formula  space group  case  experiment  method  remark  result
COTe  R3m  -  -  rVV10  -  computed minimum direct band gap 2.699 eV
TiCo2NiSi4  Pm  -  -  OFR2  doubtful: it includes the strain energy of another functional's geometry  heat of formation -0.36 eV per atom
AlGaNb$_2$O$_8$  Cm  -  -  GW (G0W0@r²SCAN)  -  computed minimum direct band gap 5.824 eV
MgPtNiIn  F-43m  at 6 GPa  -  TM  -  near-Fermi-level density of states (DOS, window half-width ≈ 0.2 eV) 0.499 states/eV per atom; average v$_F$ 6.769 10⁵ m/s
CO2-III  Cmce  at 8 GPa  -  HSE06+D3  -  electron effective mass m* 1.09 m_e
Ba$_5$Sr$_3$Ca$_2$Zn$_2$  I4mm  I4mm order with 29% unlike pairs  -  rev-vdW-DF2  doubtful: it includes the strain energy of another functional's geometry  heat of formation -0.07 eV per atom
HgMg$_6$Te$_7$  I-4m2  -  -  DFT-PBEsol  -  heat of formation -0.72 eV per atom
Mg$_4$P$_2$BrCl  I-4  -  -  DFT (r2SCAN)  -  mass density 2.204 g/cm³; mean nearest-neighbour (NN) spacing 2.498 Å; cell length a 5.819 Å; c 12.22 Å; ⟨d⟩ from the Mg site to its 2 NNs 2.428 Å
InAl$_5$P$_5$Sb  Cm  -  -  GW (G0W0@HSE06)  -  computed energy band gap 1.69 eV
Zr$_2$SnS$_2$Se$_4$  P3m1  -  -  HSE06+D3(BJ)  doubtful: it includes the strain energy of another functional's geometry  heat of formation -1.26 eV per atom
Mg$_2$YTaO$_6$  R3  -  -  MACE-MPA-0 (machine-learned potential)  -  volume 12.0 Å^3/atom
As2PTe3  P-3m1  -  -  MS0  -  near-Fermi-level density of states (DOS, window half-width ≈ 0.4 eV) 0.186 states/eV per atom
Sn$_3$Si$_3$N$_8$  Pm  -  -  LAK  doubtful: it includes the strain energy of another functional's geometry  heat of formation -0.42 eV per atom
GdSn3  P4/mmm  -  GdSn3 (Pm-3m): volume 25.46 Å³/atom (diffraction)  DFT (r2SCAN)  -  volume 26.0 Å^3/atom
FeSc$_2$Si$_2$  Immm  -  -  DFT-PBEsol  without LO-TO splitting  maximum zone-center phonon frequency (no LO-TO splitting) 442 cm⁻¹
Lu$_4$CS$_3$  Cmmm  -  -  DFT (r2SCAN)  -  heat of formation -1.88 eV per atom
AsTaO4  Cmc21  -  -  DFT (r2SCAN)  -  electron effective mass m* 2.40 m_e
C$_{14}$H$_{10}$B$_2$Cl$_4$O$_4$  P-1  -  -  HSE06+D3(BJ)  -  volume 12.1 Å^3/atom
FeCo$_5$Pd  R3m  -  -  EAM (force field)  without LO-TO splitting  maximum zone-center phonon frequency (no LO-TO splitting) 302 cm⁻¹
Cs3MoO3H3  R3  -  -  HSEsol  -  computed energy band gap 3.99 eV
pyrite-type SiN$_2$  -  +1.2% uniaxial strain along [001]  -  DFT (LDA)  -  computed energy band gap 5.15 eV
Rb$_4$ZrTiBi$_4$  I222  -  -  DD-RSH-CAM  -  computed energy band gap 0.70 eV
C22H24S2  P-1  at 1 GPa  -  GAM  doubtful  electron effective mass m* 3.91 m_e
TaAg$_2$  P6$_4$22  -  -  rev-vdW-DF2  -  computed energy band gap 0.00 eV